compound	space group	system	method	remark	result	expt.
Pt3S2Se4	C2/m	C2/m order with 50% unlike pairs	optB88-vdW	doubtful	N(E) within ~0.2 eV of E$_{F}$ 0.162 states/eV per atom	-
Si	Pm-3m	+1% biaxial strain in the (111) plane	r²SCAN+D3(BJ)	-	N(E) within ~0.2 eV of E$_{F}$ 0.405 states/eV per atom; average band velocity magnitude at E$_{F}$ 13.43 10⁵ m/s; strain energy per atom 1.288 meV atom⁻¹; ⟨σ$_{∥}$⟩ (tension positive) 1.356 GPa	-
TiN	-	-	DFT-PBE	-	N(E) within ~0.2 eV of E$_{F}$ 0.421 states/eV per atom; average band velocity magnitude at E$_{F}$ 7.060 10⁵ m/s; Hill shear modulus 188.0 GPa; modulus of elasticity (Hill average) 460.6 GPa; elastic tensor component C$_{11}$ 578.4 GPa; elastic tensor component C$_{12}$ 128.9 GPa	shear modulus 176.2 GPa, Young's modulus 350 GPa, C11 625 GPa (cubic), C12 165 GPa (cubic)
VS$_{2}$	-	2D sheet, -0.75% uniaxial strain along the shortest lattice vector	DFT (LDA)	-	N(E) within ~0.2 eV of E$_{F}$ 0.946 states/eV per atom; maximum spin magnetic moment on a single atom 0.000 μ_B	-
Ta6C2N	P312	-	optB86b-vdW	-	N(E) within ~0.2 eV of E$_{F}$ 0.317 states/eV per atom	-
hexagonal TiNi	P$\bar{6}$m2, no. 187	at p = 7.5 GPa	MS2	-	N(E) within ~0.2 eV of E$_{F}$ 1.280 states/eV per atom; average band velocity magnitude at E$_{F}$ 2.402 10⁵ m/s	-
rhombohedral ScTaC$_{2}$	R$\bar{3}$m, no. 166	-	revPBE	-	N(E) within ~0.2 eV of E$_{F}$ 0.144 states/eV per atom	-
hexagonal MoC	P6$_{3}$/mmc, no. 194	using the MoN cell parameters	DFT-PBE	-	N(E) within ~0.2 eV of E$_{F}$ 0.354 states/eV per atom; average band velocity magnitude at E$_{F}$ 3.708 10⁵ m/s	-
orthorhombic ZrMoGeSi$_{3}$	Amm2, no. 38	using the WMoGeSi$_{3}$ cell parameters	WC	-	N(E) within ~0.2 eV of E$_{F}$ 0.381 states/eV per atom	-
rhombohedral MgAg	R$\bar{3}$m, no. 166	ε$_{biax}$ = -4.5% in the (0001) plane	r²SCAN+D4	-	N(E) within ~0.2 eV of E$_{F}$ 0.293 states/eV per atom; strain energy per atom 39.05 meV atom⁻¹; ⟨σ$_{∥}$⟩ (tension positive) -8.219 GPa	-
tetragonal NiSe	P4/nmm, no. 129	using the CuSe cell parameters	optB88-vdW	-	N(E) within ~0.2 eV of E$_{F}$ 1.376 states/eV per atom; average band velocity magnitude at E$_{F}$ 2.825 10⁵ m/s	-
tetragonal Sc$_{2}$Ni$_{2}$Sn	P4/mbm, no. 127	-1.5% [001] uniaxial strain	DFT-PBE	-	N(E) within ~0.2 eV of E$_{F}$ 0.689 states/eV per atom; strain energy per atom 0.956 meV atom⁻¹; uniaxial normal stress (compression negative) -1.048 GPa	-
orthorhombic TiFePtNi	Pmmm, no. 47	-	DFT-PBE	-	N(E) within ~0.2 eV of E$_{F}$ 0.473 states/eV per atom; average band velocity magnitude at E$_{F}$ 3.159 10⁵ m/s; DOS spin polarization near E$_{F}$ -83.72 %; maximum spin magnetic moment on a single atom 2.211 μ_B	-
cubic Ru$_{4}$N	Pm$\bar{3}$m, no. 221	-	DFT-PBEsol	-	N(E) within ~0.2 eV of E$_{F}$ 1.079 states/eV per atom	-
TiSSe	-	2D sheet, in-plane uniaxial ε = +2.4%, ⊥ shortest lattice translation	DFT-PBEsol	doubtful	N(E) within ~0.2 eV of E$_{F}$ 0.195 states/eV per atom	-
tetragonal CaMnBi$_{2}$	P4/nmm, no. 129	ε$_{biax}$ = +3.6% in the (100) plane	DFT-PBEsol	-	N(E) within ~0.2 eV of E$_{F}$ 0.349 states/eV per atom; maximum spin magnetic moment on a single atom 3.697 μ_B; ⟨σ$_{∥}$⟩ (tension positive) 2.042 GPa	unstrained CaMnBi2 (P4/nmm): ordered moment 3.68 μB (single crystal, for Mn, 50 K, single-crystal neutron diffraction)
rhombohedral CuGaO$_{2}$	R3m, no. 160	+3% equibiaxial strain in (0001), other strain components zero	DFT-PBEsol	-	N(E) within ~0.2 eV of E$_{F}$ 0.369 states/eV per atom; average band velocity magnitude at E$_{F}$ 1.878 10⁵ m/s; strain energy per atom 20.24 meV atom⁻¹; ⟨σ$_{∥}$⟩ (tension positive) 9.029 GPa	-
trigonal AuCu$_{2}$	P$\bar{3}$m1, no. 164	-3% [0001] uniaxial strain	revPBE	-	N(E) within ~0.2 eV of E$_{F}$ 0.287 states/eV per atom; average band velocity magnitude at E$_{F}$ 10.92 10⁵ m/s; uniaxial normal stress (compression negative) -4.568 GPa	-
orthorhombic Zr$_{2}$TiNbC$_{2}$Si$_{2}$	Pmm2, no. 25	ε$_{biax}$ = +1.6% in the (010) plane	DFT-r2SCAN	-	N(E) within ~0.2 eV of E$_{F}$ 0.497 states/eV per atom; strain energy per atom 7.124 meV atom⁻¹; ⟨σ$_{∥}$⟩ (tension positive) 4.553 GPa	-
LaRh2As2	P4/nmm	-0.75% biaxial strain in the (001) plane	DFT (LDA)	-	N(E) within ~0.2 eV of E$_{F}$ 0.654 states/eV per atom	-
trigonal InGa$_{2}$NAs$_{2}$	P3m1, no. 156	-	DFT-PBE	-	N(E) within ~0.2 eV of E$_{F}$ 0.141 states/eV per atom	-
TiNbO4	I-4m2	+1.2% biaxial strain in the (001) plane	DFT-PBE	-	N(E) within ~0.2 eV of E$_{F}$ 0.581 states/eV per atom; DOS spin polarization near E$_{F}$ 67.02 %; maximum spin magnetic moment on a single atom 0.438 μ_B; strain energy per atom 2.954 meV atom⁻¹; ⟨σ$_{∥}$⟩ (tension positive) 3.261 GPa	-
tetragonal W$_{2}$Ru$_{3}$	I4/mmm, no. 139	-	DFT (LDA)	-	N(E) within ~0.2 eV of E$_{F}$ 0.902 states/eV per atom	-
tetragonal FeYAsS	P4/nmm, no. 129	using the FeBiAsS cell parameters	DFT-PBE	-	N(E) within ~0.2 eV of E$_{F}$ 0.531 states/eV per atom; DOS spin polarization near E$_{F}$ -51.38 %; maximum spin magnetic moment on a single atom 2.013 μ_B	-